With optB88-vdW, we obtain for FeSe (space group P4/nmm) (+3% uniaxial strain along [110]) (remark: doubtful; without LO-TO splitting) a highest zone-center phonon of 354 cm-1.
Calculations on orthorhombic ScB3N4 (space group Imm2) with PBE+D3(BJ) yield a volume of 10 Å³/atom.
With PET-OMat-S (machine-learned potential), we obtain for triclinic SnZn4GeSi2N8 (space group P1) a volume of 12 Å³/atom.
Calculations on γ-Ni2SiO4 (spins alternating (001) planes) with PBEsol+U yield a largest spin moment on one atom of 1.710 μB. In experiments on Ni2SiO4 (Pnma), the ordered moment is 2.03 μB (for Ni, 2 K, neutron powder diffraction).
Calculations on rhombohedral Pb2Pd3S2 (space group R-3m) (+2% uniaxial strain along [11-20]) with PBE yield a volume of 22 Å³/atom.
Calculations on a nanosheet of GaS with HSE06 yield an electron affinity of 3.5 eV.
Calculations on tetragonal FeCdMg6O8 (space group P4/mmm) (-0.5% biaxial strain in the (001) plane) with PBE yield a magnetic moment of 0.3 μB/atom.
With non-SCC DFTB (tight binding), we obtain for low quartz (SiO2) (-2.4% biaxial strain in the (0001) plane) a volume of 12 Å³/atom. When unstrained SiO2 (P3121) is measured, the volume is 12.56 Å³/atom (diffraction).
With revPBE+D3(BJ), we obtain for Si4GeCSn2 (space group Cm) (+1.5% biaxial strain in the (001) plane) a density of states within about 0.2 eV of the Fermi level of 0.101 states/eV per atom.
Calculations on monoclinic ordered TiSi0.625Ge0.375 (space group Pm) (-1% biaxial strain in the (001) plane) with PBEsol yield a lattice constant a of 8.302 Å, a lattice constant b of 3.571 Å, a lattice constant c of 8.761 Å, a density of 5.254 g/cm³, a mean distance to the nearest neighbour of 2.584 Å and a shortest distance from Si to its first shell of neighbours of 2.552 Å.
Calculations on B2 CuSc with LDA yield a calculated band gap of 0.0 eV. Experimentally, it has a band gap of 0 eV (CsCl type, a metal, no gap).
Calculations on monoclinic ordered Hf0.75Zr0.25Se2 (space group C2/m) (-2.4% biaxial strain in the (100) plane) with PBE+D3(BJ) yield a longest distance from Se to its first shell of neighbours of 2.668 Å and a strain normal to the (100) plane of 0.877 %.
With GFN1-xTB (tight binding), we obtain for tetragonal AlGa2In2N5 (space group I-4m2) an energy relative to the Imm2 order of 11.80 meV/atom.
With r2SCAN, we obtain for orthorhombic WAl (space group Cmmm) a volume of 15 Å³/atom.
Calculations on monoclinic NiPdPt2Si4 (space group Pm) (-1.5% biaxial strain in the (001) plane) with PW91 yield a density of states within about 0.2 eV of the Fermi level of 0.277 states/eV per atom.
With PBE0, we obtain for cubic Ca3AsSb (space group Pm-3m) (-1.2% uniaxial strain along [110]) a calculated band gap of 1.6 eV.